{"formula": "Sc2HfCu", "sg": "P4/mmm", "case": "(110) surface, 4.4 Å film", "xc": "HSEsol+SOC", "DOS near EF (about ±0.2 eV) [states/eV per atom]": 0.814}
{"formula": "NbRh₂Al", "sg": "#123", "case": "(110) facet, 4.1 Å thick film", "xc": "DFT (LDA)", "remark": "doubtful: it includes the strain energy of another functional's geometry", "E_surf [J/m2]": 2.65}
{"formula": "TiMoSe₄", "sg": "#12", "case": "isolated sheet, 2 monolayers", "xc": "r2SCAN+D3(BJ)", "average nearest-neighbour interatomic distance [Å]": 2.529, "thickness t measured between outermost atomic centres [Å]": 9.735, "average spacing between neighboring layers [Å]": 6.422}
{"formula": "CdSbO₂Cl", "sg": "#11", "case": "(110) facet, 6.6 Å thick film", "xc": "SG4", "ionisation energy [eV]": 6.27}
{"formula": "1T-TiSe₂", "case": "rhenium-for-titanium substitution, x_Re = 25%", "xc": "rev-vdW-DF2", "DOS near EF (about ±0.4 eV) [states/eV per atom]": 0.592}
{"formula": "SrCoTeO₅", "sg": "#15", "case": "(110) facet, 10.4 Å thick film", "xc": "DFT-HSE06", "average nearest-neighbour interatomic distance [Å]": 1.974, "film thickness (nucleus to nucleus) [Å]": 8.683, "min. internuclear distance [Å]": 1.831}
{"formula": "Y4Sc3", "sg": "I4/mmm", "case": "(101) surface, 3.4 Å film", "xc": "DFT-PBEsol", "E_surf [J/m2]": 1.26}
{"formula": "La₂Ga₂Sn", "sg": "#127", "case": "silicon-for-gallium substitution, site fraction 1/12", "xc": "DFT-HSE06", "DOS near EF (about ±0.4 eV) [states/eV per atom]": 0.411}
{"formula": "AgCuAu2Sn2", "sg": "Cmme", "xc": "r2SCAN+D3(BJ)+SOC", "DOS near EF (about ±0.4 eV) [states/eV per atom]": 0.303}
{"formula": "CdO", "sg": "#225", "case": "copper-for-cadmium substitution, site fraction 1/16", "xc": "DFT-HSE06", "substitution energy [eV]": 1.38}
{"formula": "FePdNi₄", "sg": "#12", "xc": "DFT (LDA)", "DOS near EF (about ±0.2 eV) [states/eV per atom]": 0.949, "spin polarization around the Fermi energy [%]": -66.10, "largest atomic spin magnetic moment [Bohr magnetons]": 2.837}
{"formula": "inverse perovskite Sr₃NSb", "xc": "DFT-r2SCAN", "polycrystalline shear modulus in the Voigt-Reuss-Hill approximation [GPa]": 41.50, "E_Hill [GPa]": 97.60, "elastic tensor component C11 [GPa]": 109.2, "elastic tensor component C12 [GPa]": 20.68, "elastic tensor component C44 [GPa]": 39.77, "ν_VRH": 0.176}
{"formula": "Sc₃RhAu₂", "sg": "#123", "xc": "DFT-r2SCAN", "average volume per atom [A^3/atom]": 18.4}
{"formula": "MoRhCo₂", "sg": "#156", "case": "(112̄0) facet, 8.0 Å thick film", "xc": "DFT-r2SCAN", "average nearest-neighbour interatomic distance [Å]": 2.459, "film thickness (nucleus to nucleus) [Å]": 6.747, "min. internuclear distance [Å]": 2.347}
{"formula": "Mn₂Co₃Si", "sg": "#65", "case": "(010) facet, 11.9 Å thick film", "xc": "DFT-PBEsol", "DOS near EF (about ±0.2 eV) [states/eV per atom]": 0.675, "spin polarization around the Fermi energy [%]": 46.84, "largest atomic spin magnetic moment [Bohr magnetons]": 3.447}
{"formula": "Mn₄Cr₃Ru", "sg": "#47", "xc": "DFT-r2SCAN", "remark": "doubtful: the cell is unstable against strain in DFT", "polycrystalline shear modulus in the Voigt-Reuss-Hill approximation [GPa]": 81.09, "E_Hill [GPa]": 193.9, "ν_VRH": 0.196, "isotropic aggregate VP [km s⁻¹]": 5.478, "S-wave velocity of the polycrystalline material [km s⁻¹]": 3.369, "ΘD (elastic) [K]": 460.9}
{"formula": "Ba₂ThCu₂Se₅", "sg": "#12", "case": "(010) facet, 4.2 Å thick film", "xc": "DFT-HSE06", "calculated direct band gap [eV]": 2.688}
{"formula": "Fe₂ZnAl", "sg": "#119", "case": "(100) facet, 3.6 Å thick film", "xc": "vdW-DF2", "DOS near EF (about ±0.2 eV) [states/eV per atom]": 0.812, "largest atomic spin magnetic moment [Bohr magnetons]": 2.220}
{"formula": "Ba₂IrAuGe", "sg": "#129", "xc": "PET-MAD-S 1.6 (machine-learned potential)", "average volume per atom [A^3/atom]": 30.7}
{"formula": "ordered Cd₀.₂Hg₀.₄Zn₀.₄Se", "sg": "#160", "case": "(112̄0) facet, 4.2 Å thick film", "xc": "DFT-r2SCAN", "ionisation energy [eV]": 5.86}
{"formula": "MoIr₂", "sg": "#141", "case": "(001) facet, 5.8 Å thick film", "xc": "HLE17", "work function φ [eV]": 5.33}
{"formula": "Ca₂Pd₄AgSb₃", "sg": "#115", "case": "indium-for-palladium substitution (site 1 of 3), x_In = 12.5%", "xc": "DFT-HSE06", "DOS near EF (about ±0.4 eV) [states/eV per atom]": 0.324}
{"formula": "PtIn₅", "sg": "#140", "xc": "DFT-r2SCAN", "average volume per atom [A^3/atom]": 23.1}
{"formula": "3R-AgInO₂", "xc": "DFT-r2SCAN", "average volume per atom [A^3/atom]": 14.8, "lab value": "volume = 14.63 Å³/atom (diffraction)"}